Benchmark for zavaritskite (BiOF) (P4/nmm)

Lattice constant c: experiment: 6.22 Å (PbFCl type) | calculated: PBEsol 5.744 Å; r2SCAN 6.207 Å
Density: experiment: 9.21 g/cm³ (zavaritskite, calculated from X-ray cell); 9.1 g/cm³ (E0_1 type); 9 g/cm³ (zavaritskite, synthetic) | calculated: optB86b-vdW 9.25 g/cm³; HSE06 9.29 g/cm³; r²SCAN+D4 9.4 g/cm³; PBEsol 8.949 g/cm³; rev-vdW-DF2 9.2 g/cm³; PBE 8.99 g/cm³; vdW-DF-cx 9.34 g/cm³; r²SCAN+rVV10 9.45 g/cm³; r2SCAN 9.31 g/cm³
Volume: experiment: 14.66 Å³/atom (diffraction); 14.57 Å³/atom (diffraction) | calculated: PBE 15.02 Å³/atom; rev-vdW-DF2 14.67 Å³/atom; SevenNet-l3i5+D3(BJ) (machine-learned potential) 14.58 Å³/atom; r²SCAN+rVV10 14.29 Å³/atom; HSE06 14.53 Å³/atom; r2SCAN 14.51 Å³/atom; optB86b-vdW 14.61 Å³/atom; PBEsol+U 15.09 Å³/atom; LDA 14.13 Å³/atom; PBEsol 14.34 Å³/atom; r²SCAN+D4 14.37 Å³/atom; AFQMC on the volume (with the RPA's size correction) 14.33 Å³/atom; PET-OMat-S (machine-learned potential) 15.6 Å³/atom; vdW-DF-cx 14.45 Å³/atom
Lattice constant a: experiment: 3.75 Å (zavaritskite); 3.748 Å (PbFCl type); 3.747 Å (tetragonal, E0_1 type); 3.756 Å (diffraction) | calculated: PBEsol 3.97 Å; r2SCAN 3.746 Å
Band gap: experiment: 3.6 eV (approximate value) | calculated: PBEsol+U 2.55 eV; optB86b-vdW 3.23 eV; DD-r²SCANH with spin-orbit coupling 4.90 eV; r2SCAN 3.74 eV; LDA 2.96 eV; HSE06@PBE 4.57 eV; HSE06 4.51 eV; vdW-DF-cx 3.24 eV; mBJ 4.75 eV; GW (G0W0 from r²SCAN) 4.98 eV; G0W0 with spin-orbit coupling 4.54 eV; PBEsol 3.15 eV; PBE 3.16 eV; WC 3.13 eV